Calculated properties

Q: What does HSE06 give for Hf2PtNiGe2 in R3m?
A: The calculated minimum direct energy gap is 1.796 eV and the hole effective mass (harmonic mean over directions) is 0.435 m₀.

Q: What does r2SCAN give for ScTi2Fe3 in P4/mmm, No. 123?
A: The DOS within ~0.2 eV of E_F is 0.485 states/eV per atom.

In the lab, FeGe (cubic B20, P213) shows a saturation moment per atom of 0.5 μB.
Task: estimate the AM05 result for kagome iron monogermanide.
Answer: total magnetic moment per atom 0.69 μB/atom

Task: estimate the HSE06 result for BaAl2TiO6 in R3, No. 146 (R3 site ordering, fraction of unlike pairs = 33%).
Answer: calculated energy band gap 1.99 eV

Task: estimate the PBEsol result for Ba3Fe2O5 in Immm, No. 71.
Answer: total magnetic moment per atom 0.59 μB/atom

Task: estimate the HSE06 result for Ca4N2Se in Cmcm (at 5 GPa).
Answer: lattice parameter a 3.651 angstrom, cell length b 11.97 angstrom, length of lattice vector c 11.90 angstrom, density ρ 3.414 g/cm³, average nearest-neighbour interatomic distance 2.438 angstrom and d_min(N–first shell) 2.330 angstrom

Task: estimate the HSE06 result for copper vanadium selenide in Imm2, No. 44.
Answer: calculated energy band gap 0.00 eV

Task: estimate the BEEF-vdW result for Hf2WCo3AlGe2 in Pm, No. 6.
Answer: DOS within ~0.2 eV of E_F 0.604 states/eV per atom

Q: What does LDA give for Cs3PoF in Pm-3m, No. 221?
A: The effective mass of electrons is 0.18 m₀.

Task: estimate the vdW-DF3-opt1 result for HfSi5CGe5 in P3m1.
Answer: calculated energy band gap 0.00 eV

Q: What does TASK give for In5Ga3Se7S in P3m1, No. 156 ((0001) plane strained biaxially by +1.6%)?
A: The calculated energy band gap is 1.25 eV.

Q: What does PBEsol give for Ba4Cu2S5O in C2/m, No. 12?
A: The density ρ is 4.894 g/cm³, the average nearest-neighbour interatomic distance is 2.436 angstrom, the lattice parameter a is 6.283 angstrom, the cell length b is 14.71 angstrom, the length of lattice vector c is 6.279 angstrom and the β (conventional cell) is 94.54 °.